Computed values

KScNb2O6 (space group Amm2) by MACE-MPA-0 (machine-learned potential) -> bulk modulus K 137 GPa
Ga4TeSe2S (space group P3m1) by PBE+D3(BJ) -> lowest ω_opt(Γ) (< 0 if imaginary) 21.74 1/cm
CoPtCu (space group P3m1), ε_biax = -0.8% in the (0001) plane by PBE -> net spin moment 0.62 μB per atom
CsPbI2Br perovskite (space group P4/mmm) by PBEsol -> heat of formation -1.24 eV atom⁻¹
NaSrIn3P4 (space group P-43m) by MACE-MPA-0+D3(BJ) (machine-learned potential) -> average volume per atom 27.4 Å³/atom
NaSbSeTe, ultrathin sheet, uniaxial strain of +1.2% parallel to the shortest primitive vector by HSEsol -> electron affinity χ 4.47 eV
ThRu3Si2 (space group P6/mmm), ε_biax = +2% in the (11-20) plane by r2SCAN (remark: doubtful) -> elastic strain energy 15.52 meV atom⁻¹
Se (space group P3121) by PBE (remark: doubtful: it relaxed to a cell whose proportions differ from the given one's by over 8%) -> orientationally averaged effective hole mass (harmonic average) 0.464 m_0, G_VRH 6.40 GPa, E_Hill 15.68 GPa, stiffness matrix element C11 7.60 GPa, stiffness matrix element C12 2.52 GPa; vs experiment: hole mass = 1.4 m_e (trigonal, density-of-states), shear modulus = 6.46 GPa (gray), Young's modulus = 23.4 GPa (trigonal, isotropic value calculated from elastic data), C11 = 18.6 GPa (trigonal, single crystal, 298 K), C12 = 7.3 GPa (trigonal, single crystal, 298 K)
CdCl2, ultrathin sheet, biaxial strain ε∥ = +1.6% by HSE06 -> VBM depth below vacuum 8.91 eV
Sr2HfSnO6 (space group P4/mmm) by PBEsol -> crystallographic density Dx 6.960 g cm⁻³, mean nearest-neighbour (NN) spacing 2.201 Å, cell parameter a 4.087 Å, c-axis length 8.118 Å, ⟨dNN⟩ (Sn site, 4-fold coordination) 2.033 Å
Hf5SiN8 (space group I-4) by PET-MAD-S 1.6 (machine-learned potential) (remark: without LO-TO splitting) -> top zone-centre optical mode 807 1/cm
wurtzite Si0.5Ge0.5 by PBE -> crystallographic density Dx 3.789 g cm⁻³, mean nearest-neighbour (NN) spacing 2.425 Å, cell parameter a 3.952 Å, c-axis length 6.526 Å, ⟨dNN⟩ (Si site, 4-fold coordination) 2.429 Å
ordered InP0.5As0.5 (space group P-4m2) by PBE -> bulk modulus K 54 GPa
Pb2CdSeTe2 (space group I4mm), ε_biax = +3% in the (001) plane by r2SCAN (remark: doubtful) -> mean density of states in a window of roughly ±0.2 eV centred on EF 0.028 states/eV per atom
Lu2ScGa9 (space group P-3m1) by PW91 -> mean density of states in a window of roughly ±0.4 eV centred on EF 0.371 states/eV per atom
CaGa4O7 (space group C2/c), ε_biax = -2% in the (001) plane by GFN1-xTB (tight binding) -> average volume per atom 12.9 Å³/atom; vs experiment: unstrained CaGa4O7 (C2/c): volume = 13.36 Å³/atom (diffraction)
TaSnC2 (space group P-4m2) by LDA -> calculated band-gap energy 0.00 eV
6H-SiC (space group P63mc) by PBE -> calculated lowest direct band-gap energy E_dir 3.127 eV; vs experiment: SiC (3C, F-43m): smallest direct gap = 6.0 eV (298 K)
Sb3BiSe2Te4, ultrathin sheet by HSE06@PBE -> calculated band-gap energy 1.04 eV
PdReSe4 (space group P3m1), at 0.5 GPa by rev-vdW-DF2 -> average volume per atom 20.8 Å³/atom
ordered Mg0.6Zn0.4O (space group C2/m), ε_biax = +0.8% in the (001) plane by PBE+D4 (remark: doubtful) -> orientationally averaged effective hole mass (harmonic average) 0.977 m_0
ordered CdS0.5Se0.5 (space group Cm) by r2SCAN -> average volume per atom 27.2 Å³/atom
ordered Hf0.5Zr0.5N (space group P4/mmm), ε_biax = +2.4% in the (001) plane by LAK -> mean density of states in a window of roughly ±0.2 eV centred on EF 0.309 states/eV per atom, average vF 10.13 10⁵ m/s
CuNiSi2O6 (space group C2/c) by PBE+U -> largest local spin magnetic moment μ_spin 1.810 μ_B
Li2PbAl (space group P4/mmm) by SCAN -> average volume per atom 18.6 Å³/atom
GaAl2PAs2 (space group P3m1) by LDA -> average volume per atom 21.8 Å³/atom
CuC5N3H4S (space group P21), at 6 GPa by r2SCAN+D3(BJ) (remark: doubtful) -> me* 2.33 m_0
Mn3FeP4 (space group Pm), +1.5% biaxial strain in the (010) plane by AM05 -> net spin moment 0.44 μB per atom
cubic perovskite PbTiO3, optimization started from an orthorhombic Pmmm cell by SCAN (remark: doubtful: it includes the strain energy of another functional's geometry) -> energy per atom referenced to the Pm-3m structure -0.01 meV atom⁻¹
zinc-blende FeN (space group F-43m), ε_biax = +1.2% in the (001) plane by PBE -> mean density of states in a window of roughly ±0.2 eV centred on EF 0.677 states/eV per atom, average vF 3.514 10⁵ m/s, elastic strain energy 2.039 meV atom⁻¹, average in-plane stress (σxx + σyy)/2 (tensile > 0) 2.893 GPa
Ni8SiGe3 (space group P-6m2) by r2SCAN (remark: doubtful: it includes the strain energy of another functional's geometry) -> heat of formation -0.30 eV atom⁻¹
Sn5Bi3 (space group R3m) by LAK -> mean density of states in a window of roughly ±0.2 eV centred on EF 0.440 states/eV per atom